First-principles data

crystal & symmetry & system & theory & result & experiment \\
\hline
orthorhombic Mg$_3$Cr$_2$O$_7$ & No. 63 & - & r2SCAN meta-GGA & largest spin moment on one atom 2.190 μB & - \\
blue gold (AuIn$_2$) & - & -0.5% (001) biaxial strain & DFT (PBE) & volume 24.8 Å³/atom & unstrained AuIn2 (Fm-3m): volume 22.91 Å³/atom (diffraction) \\